Computed values

PET-MAD-S 1.6 (machine-learned potential) gives YAgZnP2 in P3m1 (on the lattice of LaAgZnP2) a shear modulus (Hill average) of 31.68 GPa, a Young's modulus (Hill average) of 81.49 GPa, an elastic constant C11 of 115.3 GPa, an elastic constant C12 of 37.73 GPa, an elastic constant C13 of 37.12 GPa and an elastic constant C33 of 117.2 GPa.

r2SCAN gives TiVGe2Si2 in #5 a volume of 14.2 Å³ per atom.

PBEsol predicts that TiSiC2 in #156 (-0.8% uniaxial strain along [11-20]) has a lattice constant a of 3.186 Å, a lattice constant c of 15.88 Å, a density of 3.587 g/cm³, a mean distance to the nearest neighbour of 1.935 Å, a shortest distance from Ti to its first shell of neighbours of 1.978 Å and a longest distance from Ti to its first shell of neighbours of 2.071 Å.

LAK gives Li4CS6O in #157 a calculated band gap of 0.00 eV.

PBEsol predicts that MgNi4S6 in #148 (remark: without LO-TO splitting) has a top optical phonon of 413 cm⁻¹.

PBE+D3(BJ) predicts that rocksalt BaTe in #225 (+3.6% uniaxial strain along [001], other dimensions held) has a calculated band gap of 1.54 eV.

PBE+D3 predicts that CdZn5S5Se in #156 (-1% biaxial strain in the (11-20) plane) has a calculated smallest direct gap of 1.491 eV.

Measurements on NaOH (orthorhombic, Cmcm) find a refractive index of 1.472 (at 589 nm, greatest principal value). PBEsol predicts that monoclinic NaOH in #11 has a lowest optical phonon at the zone centre (negative if imaginary) of -372.0 cm⁻¹, a mean electronic relative permittivity of 2.437 and a long-wavelength refractive index (mean over directions) of 1.561.

PBE+D3 predicts that SnGe15 in #156 has a calculated band gap of 0.00 eV.

PBE gives HfZrIr6B in #99 a density of states within about 0.2 eV of the Fermi level of 0.400 states/eV per atom.

Experiment gives unstrained TaSi2 (P6422) a band gap of 0 eV (a metal, no gap). PBE predicts that C40 TaSi2 (-1.5% uniaxial strain along [1-100]) has a calculated band gap of 0.00 eV.

PBE predicts that PdCr2RuP4 in #164 (-1.2% biaxial strain in the (0001) plane) has a volume of 13.6 Å³ per atom.